{"compound": "titanium(IV) sulfide (TiS2)", "space_group": "P42/mnm, no. 136", "method": "DFT-LDA", "cell volume per atom [A^3/atom]": 18.4, "experiment": "TiS2 (C2/m): volume = 39.12 Å³/atom (diffraction)"}
{"compound": "Ti4Co16Cu3Ni", "space_group": "P-43m, no. 215", "method": "PET-OMat-S (machine-learned potential)", "cell volume per atom [A^3/atom]": 12.0}
{"compound": "cesium hexafluoroiodate(V) (CsIF6)", "space_group": "R-3, no. 148", "system": "(11-20)-oriented surface, t_film = 12.2 Å", "method": "HSE", "surface energy γ [J/m2]": -0.03}
{"compound": "Cs2NaScH6", "space_group": "Fm-3m, no. 225", "method": "HSE", "formation energy per atom [eV/atom]": -0.34}
{"compound": "RbKAlF5", "space_group": "Pmmm", "system": "neutral Rb interstitial, 32-atom cell, from the pure elements", "method": "r²SCAN", "E_form [eV]": 1.34}
{"compound": "ordered Cd0.8Hg0.2Se (100) surface", "space_group": "I-4m2, no. 119", "system": "t_film = 8.6 Å", "method": "HSE", "surface energy γ [J/m2]": 0.27}
{"compound": "NbNiSi", "space_group": "Imma", "system": "neutral Nb vacancy, 36-atom cell", "method": "r²SCAN", "DOS near E_F (about ±0.4 eV) [states/eV per atom]": 0.617}
{"compound": "In4TiVF2Cl8", "space_group": "I4/mmm, no. 139", "method": "GGA-PBEsol", "density ρ [g/cc]": 3.606, "⟨d_NN⟩ [Å]": 2.476, "a-axis length [Å]": 10.21, "lattice parameter c [Å]": 7.776, "mean bond length at the Ti site for 2-fold coordination [Å]": 1.907, "mean bond length at the V site for 2-fold coordination [Å]": 1.981}
{"compound": "WNi5PtCu5", "space_group": "Cm, no. 8", "method": "r²SCAN", "remark": "doubtful: the average over energy may be far from the value at the Fermi level itself, and can even change the other way", "DOS near E_F (about ±0.4 eV) [states/eV per atom]": 0.580}
{"compound": "MgNi2H3 (110) surface", "space_group": "Cmce, no. 64", "system": "t_film = 9.9 Å", "method": "r²SCAN", "workfunction [eV]": 4.01}
{"compound": "Ag8SbAs2", "space_group": "C2/m, no. 12", "method": "HSE", "DOS near E_F (about ±0.4 eV) [states/eV per atom]": 0.187}
{"compound": "Au2Cu2Sn", "space_group": "I4mm, no. 107", "method": "r²SCAN", "DOS near E_F (about ±0.4 eV) [states/eV per atom]": 0.282}
{"compound": "CaSn2S3 (110) surface", "space_group": "I4/mmm, no. 139", "system": "t_film = 11.4 Å", "method": "HSEsol", "electron affinity [eV]": 2.73}
{"compound": "C15b MgLaNi4", "method": "DFT-LDA", "DOS near E_F (about ±0.4 eV) [states/eV per atom]": 0.831}
{"compound": "VCo2Ga3", "space_group": "P4/mmm, no. 123", "method": "PBEsol+DMFT", "maximum long-time d-shell magnetic moment in the paramagnetic phase [μ_B]": 0.311, "largest instantaneous d-shell moment m_inst [μ_B]": 1.872}
{"compound": "BiAlO3", "system": "(001) film, about 10 Å thick (on the ordered crystal's own axes), with Ga for the outermost Bi", "method": "HISS+SOC", "electron affinity [eV]": 2.75}